First-principles data

CsSbS2 (C2/c, #15) by r²SCAN+rVV10 → static ε_r 13.3
Rb2TaO3(OH) (P1) by DFT (r2SCAN) → volume per atom 15.0 A^3/atom
KTeO3 (Fm-3m, #225) by r²SCAN, of the electrons alone, at long wavelengths → index of refraction 2.786, birefringence magnitude 0.000
Li2Be2SiAs (P4mm, #99) by r²SCAN+rVV10 → computed E_g 0.00 eV
uranium nitride (R-3m, #166) by DFT (r2SCAN) → net magnetization 0.00 μB per atom
YCuTe2 (P3m1, #156) by hybrid DFT (HSE06) → computed E_g 1.13 eV; vs measured: YCuTe2 (low-temperature trigonal, P-3m1): band gap = 0.6 eV (ceramic)
LaTa2O5N (P4/mmm, #123) by DFT (r2SCAN) → density 7.88 g cm⁻³, energy above the convex hull of competing phases 104 meV/atom, cohesive energy 7.28 eV/atom
CaY2C6 (C2/m) by DFT (r2SCAN) → energy above the convex hull of competing phases 63 meV/atom, total density of states (TDOS) at E_F 0.19 per eV per atom